Computed values

- 4H-SiC, doped with 10^19.3 cm⁻³ Mg, grown at 1950 °C with anion share 1 and 10^−1 bar of hydrogen: HSE06 with charged-cell correction (remark: hydrogen from H2 or its compound with the anion, whichever gives it the lower chemical potential) E$_A$ − E$_V$ 0.396 eV
- Y$_7$S$_8$ (#225): r2SCAN+rVV10 volume 22.1 Å^3/atom
- La$_2$NH (#166): r2SCAN meta-GGA density 6.58 g/cc, signed distance to the hull of all other phases (positive above) 20 meV atom⁻¹, cohesive energy 4.79 eV per atom, density of states at the Fermi energy 0.45 per eV per atom
- Sm$_3$Ni$_2$RuAl$_3$ (#189): r2SCAN meta-GGA ΔH$_f$ -0.53 eV per atom
- KIn3Cl4 (P21/m), (001) surface: r2SCAN+rVV10 γ$_{surf}$ 0.17 J/m²
- copper iodide (#55): r2SCAN+rVV10 volume 26.2 Å^3/atom [experiment: CuI (F-43m): volume 27.74 Å³/atom (diffraction)]
- Ba$_3$Mo$_2$O$_9$ (#194): r2SCAN meta-GGA magnetization M 0.00 μ_B/atom
- MoS$_2$ doped with phosphorus (10^18.5 cm⁻³) and oxygen (10^16.6 cm⁻³) and annealed at 600 °C following growth at 1100 °C in 10^−4 bar of hydrogen with anion share 1: r2SCAN (remark: hydrogen from H2 or its compound with the anion, whichever gives it the lower chemical potential; in holes, at the solubility limit) doping limit in cm⁻³ (log10) 14.49
- CuHgCl$_3$ (#11): r2SCAN+rVV10 ΔH$_f$ -0.70 eV per atom
- Ba3BN3 (P4/mmm): HSE06 hybrid DFT calculated direct band gap 1.42 eV
- ScZr$_3$ (#139): DFT (PBE) magnetization M 0.00 μ_B/atom
- potassium tetraselenoantimonate (#161): r2SCAN+rVV10 ΔH$_f$ -1.03 eV per atom